[r2SCAN meta-GGA] CaLa2Ni2 in P2/m: lattice constant a = 4.180 Å, lattice constant b = 3.842 Å, lattice constant c = 8.570 Å, density = 5.413 g/cm³, mean distance to the nearest neighbour = 2.899 Å, mean distance from Ni to its 9 nearest neighbours = 2.928 Å
[HSE06 hybrid DFT] KRbMg2Bi2 in P4mm: theoretical band gap = 0.94 eV
[DFT (PBEsol)] RbLi₂P in R3̄m, #166: bulk modulus = 23 GPa
[DFT (PBEsol)] VAu₅ in P2/m, #10, +1.5% biaxial strain in the (001) plane, other dimensions held: density of states within about 0.4 eV of the Fermi level = 0.703 states/eV per atom, highest zone-centre vibration of the computed cell = 181.1 cm⁻¹, largest spin moment on one atom = 2.389 μB, energy relative to the unstrained cell = 7.736 meV/atom, mean in-plane stress, positive in tension = 4.732 GPa
[r2SCAN meta-GGA] LaAlF6 in R-3: theoretical band gap = 7.24 eV
[DFT (PBEsol)] silicon dioxide in I4̄, #82: volume = 16.1 Å³ per atom [experimental value: SiO2 (P3221): volume = 12.58 Å³/atom (298 K, diffraction)]
[HSE06 hybrid DFT] YAsO₃ in R3m, #160: theoretical smallest direct gap = 5.717 eV
[CHGNet 0.3.0 (machine-learned potential)] tin niobate in C2/c, #15, -3% biaxial strain in the (001) plane: volume = 13.3 Å³ per atom [experimental value: unstrained SnNb2O6 (C2/c): volume = 12.87 Å³/atom (diffraction)]
[HSE12s] Rh₂Cu₃Al₃ in P6̄2m, #189: density of states within about 0.2 eV of the Fermi level = 0.222 states/eV per atom
[PET-OMat-S (machine-learned potential)] ZnSiN2 in I-42d, -1% biaxial strain in the (110) plane: volume = 10.4 Å³ per atom
[DFT (PBEsol)] LiMgBN₂ in I4̄m2, #119: theoretical band gap = 2.54 eV
[DFT (PBEsol)] Mg₂Hg₂ZnS₅ in R3m, #160, -2.25% biaxial strain in the (11-20) plane, other dimensions held: lowest optical phonon at the zone centre (negative if imaginary) = 15.31 cm⁻¹
[DFT-LDA] Co₂NiAl₃ in C2/m, #12, -4.5% biaxial strain in the (001) plane: density of states within about 0.2 eV of the Fermi level = 0.456 states/eV per atom, energy relative to the unstrained cell = 46.42 meV/atom, mean in-plane stress, positive in tension = -15.02 GPa
[DFT (PBEsol)] MnIn₁₂ in Im3̄, #204: density of states within about 0.4 eV of the Fermi level = 0.500 states/eV per atom, spin polarisation near the Fermi level = -15.74 %, largest spin moment on one atom = 3.678 μB
[N12] WPt2Ni in I-4m2: density of states within about 0.2 eV of the Fermi level = 0.658 states/eV per atom, mean Fermi velocity = 3.928 10⁵ m/s
[DFT-LDA] MgAgInTe3 in Cm: theoretical band gap = 0.23 eV
[HSE06 hybrid DFT] YAg₂Zn₂ in I4/mmm, #139, +2.4% biaxial strain in the (110) plane (remark: without LO-TO splitting): top optical phonon = 206 cm⁻¹
[HSE06 hybrid DFT] calcium pyroniobate in Cmc2₁, #36, on the lattice of Sr2Nb2O7: mean distance to the nearest neighbour = 1.992 Å, mean distance from the Ca site to its first shell of neighbours = 2.716 Å
[TM] Ir10NiAg in I4/mmm: volume = 14.0 Å³ per atom
[B3PW91] BaSeBr in Immm, -1.5% uniaxial strain along [010]: theoretical band gap = 2.97 eV
[r²SCAN+rVV10] Sn₆TeSe₃ in Amm2, #38: lowest optical phonon at the zone centre (negative if imaginary) = -45.58 cm⁻¹
[MS1] TiRhAl₄ in Cmmm, #65: volume = 18.4 Å³ per atom
[optB88-vdW] TaS₂H in R3m, #160 (remark: doubtful): mean electron mass = 0.70 electron masses
[r²SCAN+rVV10] ScTaTi₂P₂ in I4mm, #107: density of states within about 0.2 eV of the Fermi level = 0.413 states/eV per atom
[DFT (PBEsol)] Hf3Ti2In in Cmmm: density of states within about 0.2 eV of the Fermi level = 1.227 states/eV per atom
[r²SCANh] NaMgAs in R-3m: theoretical smallest direct gap = 2.109 eV
[SCAN] GaBP₂ in P3m1, #156: volume = 15.7 Å³ per atom
[PBE0] YLu3S8 in P1: theoretical smallest direct gap = 3.753 eV
[r²SCAN+D3(BJ)] TiSTe in R3̄m, #166: volume = 23.5 Å³ per atom
[HSE06 hybrid DFT] Ti4GePN2 in P-6m2: energy of formation = -1.39 eV per atom
[GW (G0W0@HSE06)] potassium hexafluorotantalate in R3̄m, #166: theoretical smallest direct gap = 11.38 eV
[DFT-LDA] Hf₂NbNi₆Ga₃ in Immm, #71 (remark: doubtful: it includes the strain energy of another functional's geometry): energy of formation = -0.54 eV per atom